DFT results

HSE gives HfSnS4 (I-4m2, tetragonal) a computed VBM–CBM gap of 1.65 eV. PBE0 predicts that BaSrSnTiO6 (Pmmm, orthorhombic) has a computed VBM–CBM gap of 5.02 eV. GGA-PBE predicts that ZrNb3O8 (C222, orthorhombic) has a computed VBM–CBM gap of 0.00 eV. GGA-PBEsol gives Mg4GeSiO8 (P3m1, trigonal) a computed VBM–CBM gap of 3.75 eV. GGA-PBE gives K3Cd2Cl7 (I4/mmm) a computed VBM–CBM gap of 2.48 eV. GGA-PBEsol gives Cr2PAs (Pmn21, orthorhombic) (+3% uniaxial strain along [010]) a computed VBM–CBM gap of 0.00 eV. Experiment gives NaTaO3 (perovskite, Pnma) a band gap of 4.0 eV (powder, diffuse reflectance). GLLB-SC predicts that sodium metatantalate (NaTaO3) (R-3, rhombohedral) has a computed VBM–CBM gap of 7.37 eV. HSE06@PBE gives SnGe2O6 (C2, monoclinic) (+1.2% biaxial strain in the (001) plane) a computed VBM–CBM gap of 4.45 eV. r²SCAN gives Pb3Bi2 (P-3m1) a computed VBM–CBM gap of 0.00 eV. When unstrained CdTe (F-43m) is measured, the band gap is 1.5 eV (bulk). r²SCAN predicts that cadmium(II) telluride (CdTe) (-1.6% uniaxial strain along [001]) has a computed VBM–CBM gap of 1.13 eV. GGA-PBEsol gives a 2D sheet of MgCdCl4 (+1.5% biaxial strain in its plane) a computed VBM–CBM gap of 4.26 eV. In experiments on Si3N4 (P31c), the optical gap is 5.6 eV (powder, diffuse reflectance edge). HSE06@PBE gives alpha-trisilicon tetranitride (P31c, trigonal) a computed VBM–CBM gap of 6.14 eV. HSE06@PBE gives Sr3O2Se (I4/mmm, tetragonal) a computed VBM–CBM gap of 3.36 eV. When unstrained MgSiN2 (wurtzite-type superstructure, orthorhombic, Pna21) is measured, the band gap is 5.6 eV (powder, X-ray absorption and emission spectroscopy). revPBE predicts that chalcopyrite magnesium silicon nitride (I-42d, tetragonal) (-1% uniaxial strain along [001]) has a computed VBM–CBM gap of 3.52 eV. vdW-DF-cx gives ZrSnO4 (P-4m2) a computed VBM–CBM gap of 1.52 eV. WC gives Al4P2AsSb (Pmm2, orthorhombic) (-3% biaxial strain in the (010) plane) (remark: doubtful: the gap is so narrow that the bands may be crossed or inverted) a computed VBM–CBM gap of 0.04 eV. In the lab, unstrained RuO2 (P42/mnm) shows a band gap of 0 eV (a metal, no gap). GGA-PBE predicts that rutile-type ruthenia (+2.4% biaxial strain in the (001) plane, other dimensions held) has a computed VBM–CBM gap of 0.00 eV. LAK gives BaSrO2 (R-3m) a computed VBM–CBM gap of 2.93 eV. PW91 gives a 2D sheet of ZrMoSe4 a computed VBM–CBM gap of 0.00 eV. SCAN gives LiLaSb2O7 (I-4m2, tetragonal) (-4.5% biaxial strain in the (001) plane) a computed VBM–CBM gap of 1.33 eV. HSE06@PBE gives Y3AlO6 (R-3) a computed VBM–CBM gap of 6.19 eV. GGA-PBE predicts that titanium orthosilicate (TiSiO4) (F-43m, cubic) has a computed VBM–CBM gap of 4.13 eV. r²SCAN predicts that a 2D sheet of Hf3SSe3Te2 has a computed VBM–CBM gap of 0.40 eV. r²SCAN predicts that In3GaAl2N6 (Cm, monoclinic) (-2.4% biaxial strain in the (001) plane) has a computed VBM–CBM gap of 1.29 eV. GGA-PBEsol predicts that CaFeSi2O6 (C2/c, monoclinic) (no spin) has a computed VBM–CBM gap of 0.80 eV. GGA-PBE predicts that TaNbVN3 (P3m1, trigonal) (+3% uniaxial strain along [0001]) has a computed VBM–CBM gap of 0.00 eV. PBE+D3(BJ) predicts that ZrPtS4 (P2/m, monoclinic) (+6.75% shear strain between [010] and [001]) has a computed VBM–CBM gap of 0.35 eV. PW91 gives HfGeSi2O8 (Pmmm, orthorhombic) (at 20 GPa) a computed VBM–CBM gap of 2.06 eV. In the lab, unstrained Rh2O3 (Rh2O3-I, corundum, R-3c) shows an optical gap of 1.22 eV (indirect, weak transition near 830 nm, reflectance). revTPSS gives corundum-type dirhodium trioxide (+1.5% biaxial strain in the (10-10) plane) a computed VBM–CBM gap of 0.77 eV. As measured, unstrained Ga0.5In0.5P (CuPt-ordered, R3m) has a band gap of 1.85 eV (298 K, ordered alloy, smallest gap observed). HSE06@PBE gives CuPt-ordered InGaP2 (R3m, rhombohedral) (+1.5% biaxial strain in the (0001) plane) a computed VBM–CBM gap of 1.09 eV. Experiment gives unstrained CuAl (C2/m) a band gap of 0 eV (metallic, no gap). DFT-LDA gives CuAl (P-6m2) (-2.25% uniaxial strain along [0001], other dimensions held) a computed VBM–CBM gap of 0.00 eV. Experimentally, ZnSe0.5Te0.5 (alloy, F-43m) has a band gap of 2.3 eV. HSE06@PBE predicts that Zn2SeTe (P3m1) has a computed VBM–CBM gap of 1.22 eV.